Simulation summary

TiO2 (space group P2_1/c, no. 14), ion: O, by: vacancy, directions: 1; HSE06 (on a learned potential's structures, which DFT didn't relax again where its forces were small, with any size correction from that potential's own relaxations, and in HSE06's lattice); O vacancy migration barrier along the lowest-energy path (HSE06): 1.23 eV
ZnCo2O4 (space group Fd-3m); r2SCAN+U; formation energy: -1.44 eV atom⁻¹
MgTh2N3 (space group Immm, no. 71); r2SCAN; formation energy: -1.52 eV atom⁻¹
Ca2AlTaO6 (space group R3, no. 146); r2SCAN; calculated bandgap: 4.99 eV
D8m Cr5Si3, treated as non-magnetic; r2SCAN; formation energy: -0.13 eV atom⁻¹ [expt.: Cr5Si3 (I4/mcm): formation enthalpy = -279.6 kJ/mol (298.15 K)]
Hf9N8Te8 (space group Pmm2, no. 25); r2SCAN; V/N: 22.6 Å³ per atom
NbGa2Al (110) (space group I4/mmm, no. 139); r2SCAN; work function Φ: 4.08 eV
YCo4Si (space group P-6m2, no. 187); r2SCAN; largest site-resolved magnetic moment: 1.84 μB; magnetisation μ0M: 0.78 T; magnitude of the spin polarisation of the Fermi-level density of states: 34 %; ferromagnetic stabilization energy relative to the lowest competing magnetic order: 59.3 meV per magnetic atom [expt.: YCo4Si (alloy, P6/mmm): saturation moment per atom = 0.4491 μB (5 K, SQUID saturation magnetisation); YCo4Si (hexagonal CaCu5-type, P6/mmm): ordered moment = 0.56 μB (for Co, 5 K, powder neutron diffraction)]
Na6HgTe3 (116) (space group I4/mmm, no. 139); r2SCAN+rVV10; surface energy γ: 0.36 J/m²
HgSnSe (space group Cmme); r2SCAN+rVV10 (remark: with most of the surface rearranged); crystal elongation from the Wulff construction: 1; flatness of the minimum-surface-energy crystal shape: 1.07; largest {hkl} Wulff area fraction: 24 %; average surface energy of the equilibrium crystal shape: 0.39 J/m²; formation energy of a 5-nanometer particle: -0.196 eV atom⁻¹; Wadell sphericity of the Wulff polyhedron: 0.96
Ba6ZrO8 (511) (space group Fm-3m, no. 225); r2SCAN; surface energy γ: 0.64 J/m²
InHf3S6 (space group R-3m, no. 166); r2SCAN+rVV10; V/N: 23.1 Å³ per atom